DFT results

| Compound | Space group | System | Functional | Remark | Result | experiment |
|---|---|---|---|---|---|---|
| CrNb6 | C2/m | - | r2SCAN | - | density 8.455 g/cm3; mean nearest-neighbor separation 2.729 Å; lattice parameter along the a axis 10.24 Å; lattice parameter b 3.236 Å; lattice parameter c 7.323 Å; β (conventional cell) 99.30 degrees | - |
| AlO3Sc | P2_1/m | - | MACE-MPA-0 (machine-learned potential) | - | frequency of the lowest Γ-point optical mode (negative values denote imaginary frequencies) 119.2 cm⁻¹ | - |
| AuC2PTa4 | P-6m2 | - | LDA | - | average volume per atom 13.6 Å³/atom | - |
| S5Se3Sn3Zr | R3m | - | MACE-MPA-0 (machine-learned potential) | without LO-TO splitting | highest optical phonon frequency at Γ 302 cm⁻¹ | - |
| 3R-WS2 | R3m | +3% shear strain between [1-100] and [11-20] | r2SCAN+D3(BJ) | - | frequency of the lowest Γ-point optical mode (negative values denote imaginary frequencies) 296.8 cm⁻¹; lattice thermal conductivity at 300 K, averaged over x, y and z 131.9 W m-1 K-1; lattice thermal conductivity κ_⊥ (normal to c) at 300 K 196.1 W m-1 K-1; average lattice thermal conductivity of the isotopically pure crystal at 300 K 176.8 W m-1 K-1 | unstrained WS2 (P63/mmc): thermal conductivity 53 W/(m K) (bilayer), thermal conductivity 124 W/(m K) (in the basal plane, 295 K) |
| Cs2F4Sr | I4/mmm | - | MS1 | - | CBM effective mass 0.50 m_0 | - |
| CoMo3Rh2 | P-6m2 | at 4 GPa | r2SCAN | - | lattice parameter along the a axis 2.717 Å; lattice parameter c 13.03 Å; density 11.02 g/cm3; mean nearest-neighbor separation 2.659 Å; shortest Rh–X distance (X in the first shell) 2.715 Å; largest Rh–ligand distance in the first coordination shell 2.719 Å | - |
| HfTa2W3 | Amm2 | - | PBEsol | without LO-TO splitting | highest optical phonon frequency at Γ 199 cm⁻¹ | - |
| NiV4 | C2/m | - | r2SCAN+rVV10 | - | computed band-gap energy 0.00 eV | - |
| HKRb2Te | P4/mmm | +3% uniaxial strain along [100] | SevenNet-l3i5 (machine-learned potential) | - | average volume per atom 36.5 Å³/atom | - |
| ordered In0.5Al0.5As0.75Sb0.25 | Amm2 | - | r2SCAN | without LO-TO splitting | highest optical phonon frequency at Γ 342 cm⁻¹ | - |
| MoO6TaV2 | R3 | at 2.5 GPa | PBEsol | doubtful: it relaxed to a cell whose proportions differ from the given one's by over 8%; without LO-TO splitting | highest optical phonon frequency at Γ 672 cm⁻¹ | - |
| O6PtSrTe | P312 | -1.5% biaxial strain in the (0001) plane | PBEsol | - | average volume per atom 14.0 Å³/atom | - |
| Au2In3 | P-3m1 | - | HSE06 | - | average volume per atom 23.3 Å³/atom | - |
| Ba2LaO6Ta | R-3 | - | HSE06 | - | lattice parameter along the a axis 6.141 Å; lattice parameter c 14.79 Å; density 7.120 g/cm3; mean nearest-neighbor separation 2.179 Å | - |
| CuHfIn | Immm | - | PBEsol | - | formation energy from the elements -0.14 eV per atom | - |
| C2Nb3P2Zr | P3m1 | on the lattice of TiNb3C2P2 | BEEF-vdW | - | DOS near E_F (about ±0.2 eV) 0.242 states/eV per atom | - |
| Mo5Nb2V | I4/mmm | - | PET-OMAD-S (machine-learned potential) | - | formation energy from the elements -0.08 eV per atom | - |
| CaPbSe2 | R-3m | - | HSE12 | - | computed direct band gap 2.231 eV | - |
| Be2Zn3CdSe2Te4 | C2 | +2% uniaxial strain along [100] | PET-OMat-S (machine-learned potential) | - | average volume per atom 26.3 Å³/atom | - |
| AlIrRhZn | F-43m | -2.4% biaxial strain in the (110) plane, other dimensions held | r2SCAN | - | computed band-gap energy 0.00 eV | - |
| YRhC2 | C2 | - | r2SCAN+D3(BJ)+SOC | - | DOS near E_F (about ±0.4 eV) 0.204 states/eV per atom | - |
| Cd7ZnS8 | P3m1 | on the lattice of Cd7ZnSe8 | HSE06 | - | computed band-gap energy 1.85 eV | - |
| Cd2MgS3 | I-4m2 | - | r2SCAN | - | frequency of the lowest Γ-point optical mode (negative values denote imaginary frequencies) 52.20 cm⁻¹; lattice thermal conductivity at 300 K, averaged over x, y and z 9.806 W m-1 K-1; lattice thermal conductivity κ_⊥ (normal to c) at 300 K 10.85 W m-1 K-1; average lattice thermal conductivity of the isotopically pure crystal at 300 K 10.11 W m-1 K-1 | - |
| NaLi3Cl2I2 | C2 | - | r2SCAN | - | average volume per atom 28.1 Å³/atom | - |
| CoAl7 | Fm-3m | - | PBEsol+SOC | - | DOS near E_F (about ±0.2 eV) 0.534 states/eV per atom | - |
| ordered Mg0.8Cd0.2O | I4/m | - | PET-MAD-S 1.6 (machine-learned potential) | - | frequency of the lowest Γ-point optical mode (negative values denote imaginary frequencies) 172.4 cm⁻¹; lattice thermal conductivity at 300 K, averaged over x, y and z 8.447 W m-1 K-1; lattice thermal conductivity κ_⊥ (normal to c) at 300 K 7.697 W m-1 K-1; c-axis κ_lat at 300 K 9.948 W m-1 K-1; average lattice thermal conductivity of the isotopically pure crystal at 300 K 8.599 W m-1 K-1 | - |
| ordered CaSe0.25Te0.75 | Cmmm | - | PBEsol | - | mean long-wavelength refractive index 2.585 | - |
| Sn4O2F2IBr | Cmm2 | - | HSE06 | doubtful: it includes the strain energy of another functional's geometry | E_mix (ref. Sn2OFBr and Sn2OFI, both Cmme) 1.919 meV per atom | - |
| O2PdRb2 | Cmc2_1 | on the lattice of K2PdO2 | HSE06 | - | computed band-gap energy 3.24 eV | - |
| ordered Zn1.5Hg0.5WO4 | P1 | - | PBEsol | - | frequency of the lowest Γ-point optical mode (negative values denote imaginary frequencies) 33.26 cm⁻¹; mean electronic dielectric constant ε_∞ 7.189; mean long-wavelength refractive index 2.681 | - |
| Ba2CuSr2 | P4/mmm | - | r2SCAN | - | ρλ along the c-axis 28.18 10⁻¹⁶ Ω m² | - |